We ran PBE+D4 on ordered AlP0.5As0.5 (space group No. 115) and found that its mean atomic volume is 21.5 A^3/atom.

When zinc blende CdSe (space group No. 216) is calculated with PW91, the mean atomic volume is 29.8 A^3/atom. Measurements on CdSe (P63mc) find a volume of 28.05 Å³/atom (diffraction).

We ran PBE+D3(BJ) on InTe (space group C2/m) (at 1.5 GPa) and found that its mean atomic volume is 28.6 A^3/atom. As measured, InTe (Fm-3m) at ambient pressure has a volume of 29.22 Å³/atom (diffraction).

When intermetallic TiNb3Co4 (space group No. 123) (under biaxial strain of -2% in the (001) plane) is calculated with DFT-PBE, the mean atomic volume is 14.0 A^3/atom.

We ran DFT-PBEsol on the scandium yttrium aluminum nitride ScYAlN3 (space group No. 156) and found that its mean atomic volume is 11.2 A^3/atom.

When the thallium bismuth selenide TlBiSe2 (space group No. 166) (under biaxial strain of -1% in the (0001) plane) is calculated with SevenNet-l3i5 (machine-learned potential), the mean atomic volume is 30.5 A^3/atom.

When Sb2SSeTe (space group R3m) is calculated with r2SCAN+D4, the mean atomic volume is 28.1 A^3/atom.

We ran MACE-MPA-0 (machine-learned potential) on ScGaAl2N4 (space group Cm) and found that its mean atomic volume is 11.8 A^3/atom.

When A15 V3Ga (space group Pm-3n) (+2% biaxial strain in the (001) plane) is calculated with DFT-PBE, the mean atomic volume is 13.9 A^3/atom.

We ran SevenNet-0+D3(BJ) (machine-learned potential) on the magnesium cadmium mercury telluride MgCd2HgTe4 (space group No. 6) (uniaxial strain ε = -2.25% along [010]) and found that its mean atomic volume is 34.3 A^3/atom.

When In6P5As (space group C222) (+2% biaxial strain in the (001) plane) is calculated with DFT-PBEsol, the mean atomic volume is 26.2 A^3/atom.

We ran DFT-PBEsol on the strontium copper nickel arsenide SrCuNiAs2 (space group No. 119) and found that its mean atomic volume is 17.6 A^3/atom.

We ran MACE-MPA-0 (machine-learned potential) on ordered Sn0.2Ge0.4Si0.4 (space group No. 8) (under biaxial strain of -2% in the (100) plane) and found that its mean atomic volume is 23.6 A^3/atom.

We ran MACE-MPA-0 (machine-learned potential) on the lithium magnesium hydride LiMgH2 (space group No. 123) and found that its mean atomic volume is 11.7 A^3/atom.

When the potassium lead zinc arsenide K2PbZnAs2 (space group No. 187) is calculated with PET-OMat-S (machine-learned potential), the mean atomic volume is 33.3 A^3/atom.

When Ca6Bi3Br2Cl (space group No. 157) is calculated with PBE+D3(BJ), the mean atomic volume is 35.5 A^3/atom.

When the aluminum indium gallium nitride Al3InGa2N6 (space group No. 156) is calculated with DFT (r2SCAN), the mean atomic volume is 11.5 A^3/atom.

When Ti5SiN8 (space group No. 166) (P = 10 GPa) is calculated with MACE-MPA-0+D3(BJ) (machine-learned potential), the mean atomic volume is 9.9 A^3/atom.

When BaAl4 (space group I4/mmm) is calculated with r2SCAN+D4, the mean atomic volume is 23.3 A^3/atom.

We ran MACE-MPA-0 (machine-learned potential) on ZnSiO3 (space group No. 44) (under biaxial strain of -1.2% in the (100) plane) and found that its mean atomic volume is 9.0 A^3/atom. In the lab, unstrained ZnSiO3 (C2/c) shows a volume of 11.05 Å³/atom (diffraction).

When vacancy-ordered double perovskite K2TiCl6 (space group No. 225) (uniaxial strain ε = +1.6% along [110]) is calculated with DFT-PBEsol, the mean atomic volume is 25.7 A^3/atom. In experiments on unstrained K2TiCl6 (Fm-3m), the volume is 26.08 Å³/atom (diffraction).

We ran MACE-MPA-0 (machine-learned potential) on the barium lead titanium oxide Ba2PbTiO6 (space group No. 225) and found that its mean atomic volume is 14.6 A^3/atom.

We ran PET-MAD-S 1.6 (machine-learned potential) on the cesium lead iodide CsPbI3 (space group No. 127) and found that its mean atomic volume is 49.2 A^3/atom. In the lab, CsPbI3 (Pnma) shows a volume of 47.46 Å³/atom (295 K, diffraction).

When the barium lead niobium oxide BaPbNb2O6 (space group No. 123) is calculated with DFT (LDA), the mean atomic volume is 13.2 A^3/atom.

When Ga2AlBSb4 (space group R3m) is calculated with DFT (LDA), the mean atomic volume is 25.3 A^3/atom.

When the gallium aluminum arsenide Ga2AlAs3 (space group No. 156) (uniaxial strain ε = -1% along [11-20]) is calculated with DFT-PBEsol, the mean atomic volume is 22.9 A^3/atom.

We ran DFT-PBEsol on HfPdSi2 (space group Pmc21) and found that its mean atomic volume is 15.8 A^3/atom.

We ran SevenNet-l3i5 (machine-learned potential) on the sodium zinc oxide NaZnO4 (space group No. 10) and found that its mean atomic volume is 11.3 A^3/atom.

We ran DFT (r2SCAN) on the lead titanium oxide PbTiO3 (space group No. 38) and found that its mean atomic volume is 12.5 A^3/atom. Measurements on PbTiO3 (P4mm) find a volume of 12.66 Å³/atom (90 K, diffraction).

We ran PET-MAD-S 1.6 (machine-learned potential) on the sodium tin tungsten oxide Na6SnWO8 (space group No. 3) (under biaxial strain of -1.2% in the (001) plane) and found that its mean atomic volume is 11.8 A^3/atom.

When CsInHf2O6 (space group P4/mmm) (at 9 GPa) is calculated with DFT-PBE, the mean atomic volume is 13.5 A^3/atom.

When SiC (space group No. 186) (under biaxial strain of -0.5% in the (0001) plane) is calculated with Tersoff (force field), the mean atomic volume is 10.3 A^3/atom. Experimentally, unstrained SiC (R3m) has a volume of 10.36 Å³/atom (diffraction).